Calculated properties

Ti<sub>2</sub>HfZrO<sub>8</sub> (P-1, #2), (001) plane strained biaxially by +2%
functional: PBE
V/N: 12.1 A^3/atom

L11 CuNi (R-3m, #166)
functional: MEAM (force field)
V/N: 11.3 A^3/atom

ZrSiC<sub>2</sub> (Cm, #8)
functional: LDA
V/N: 12.1 A^3/atom

GeSiO4 (Cmmm)
functional: PET-OMat-S (machine-learned potential)
V/N: 8.9 A^3/atom

Ta<sub>2</sub>Ni<sub>3</sub>O<sub>8</sub> (P-1, #2)
functional: PBE+U
V/N: 11.1 A^3/atom

SnHfSr<sub>2</sub>O<sub>6</sub> (P4/m, #83), at 4 GPa
functional: PBEsol
V/N: 13.1 A^3/atom

Ti<sub>2</sub>LaKO<sub>6</sub> (Amm2, #38)
functional: PET-MAD-S 1.6 (machine-learned potential)
V/N: 11.9 A^3/atom

cubic titanium disulfide (Fd-3m, #227), (001) plane strained biaxially by -0.75%
functional: GFN1-xTB (tight binding)
V/N: 18.7 A^3/atom
measured: unstrained TiS2 (C2/m): volume 39.12 Å³/atom (diffraction)

B2 ZrRu (Pm-3m)
functional: CHGNet 0.3.0 (machine-learned potential)
V/N: 17.6 A^3/atom
measured: volume 17.16 Å³/atom (diffraction)

ReSnS<sub>2</sub>Se<sub>2</sub> (P3m1, #156)
functional: PBE+D3(BJ)
V/N: 20.9 A^3/atom

Re2CoSi (F-43m)
functional: PET-OMat-S (machine-learned potential)
V/N: 13.5 A^3/atom

NiSi<sub>2</sub> (nickel disilicide) (I4/mmm, #139)
functional: PBEsol
V/N: 12.5 A^3/atom
measured: NiSi2 (Fm-3m): volume 13.17 Å³/atom (diffraction)

SnCuO<sub>2</sub> (P4mm, #99)
functional: LDA
V/N: 14.9 A^3/atom

ordered Sc<sub>0.5</sub>In<sub>0.5</sub>N (I4<sub>1</sub>/amd, #141)
functional: PET-MAD-S 1.6+D3(BJ) (machine-learned potential)
V/N: 11.8 A^3/atom

AlBiPAs (Pmm2, #25), at 0.5 GPa
functional: SevenNet-l3i5 (machine-learned potential)
V/N: 28.0 A^3/atom

beta-tin telluride
functional: r2SCAN
V/N: 32.3 A^3/atom
measured: volume 31.45 Å³/atom (diffraction)

Mo<sub>3</sub>WS<sub>6</sub>Se<sub>2</sub> (Cm, #8), (100) plane strained biaxially by +4.5%
functional: r2SCAN+D3(BJ)
V/N: 19.9 A^3/atom

Ga<sub>2</sub>InYO<sub>6</sub> (P-3m1, #164), (0001) plane strained biaxially by +3%
functional: PBEsol
V/N: 12.2 A^3/atom

WGeSi (Cmcm, #63), -0.8% strain applied along the [100] axis
functional: SCAN
V/N: 14.0 A^3/atom

NaMnF4 (P21/c), +1% biaxial strain in the (001) plane
functional: PET-OMat-S (machine-learned potential)
V/N: 13.8 A^3/atom
measured: unstrained NaMnF4 (P21/c): volume 12.81 Å³/atom (diffraction)

zirconium tin carbide MAX phase
functional: PBEsol
V/N: 17.6 A^3/atom

GaIn<sub>2</sub>ScN<sub>4</sub> (Cm, #8), at 7.5 GPa
functional: PET-OMat-S (machine-learned potential)
V/N: 13.9 A^3/atom

B2 nickel monoaluminide, -1.6% strain applied along the [001] axis
functional: r2SCAN
V/N: 11.7 A^3/atom
measured: unstrained NiAl (Pm-3m): volume 11.96 Å³/atom (diffraction)

CuAgLa (P-6m2, #187)
functional: PBE
V/N: 23.2 A^3/atom

C15 V<sub>2</sub>Zr
functional: MACE-MPA-0 (machine-learned potential)
V/N: 16.6 A^3/atom
measured: volume 17.01 Å³/atom (diffraction)

Ni<sub>4</sub>FeLa (P-6m2, #187), (0001) plane strained biaxially by +1.5%
functional: PBEsol
V/N: 14.2 A^3/atom

ZnCdMgTe<sub>3</sub> (P3m1, #156)
functional: WC
V/N: 31.6 A^3/atom

BiCuO<sub>2</sub> (P4mm, #99), at 4 GPa
functional: PBEsol
V/N: 13.2 A^3/atom

ordered Mg<sub>0.5</sub>Zn<sub>0.5</sub>Te (R3m, #160), -1.5% strain applied along the [11-20] axis
functional: MACE-MPA-0 (machine-learned potential)
V/N: 32.0 A^3/atom

NiBaS<sub>2</sub> (P4/nmm, #129), +2% strain applied along the [110] axis
functional: PBEsol
V/N: 20.9 A^3/atom
measured: unstrained NiBaS2 (P4/nmm): volume 21.82 Å³/atom (diffraction)

ordered Sn<sub>0.25</sub>Ge<sub>0.5</sub>Si<sub>0.25</sub> (Cm, #8), 25% unlike-species pairs, R3m ordering
functional: PET-MAD-S 1.6 (machine-learned potential)
V/N: 25.3 A^3/atom

Sn<sub>2</sub>Ni<sub>5</sub>Fe<sub>4</sub>Pr (P4/mbm, #127)
functional: PBE
V/N: 14.3 A^3/atom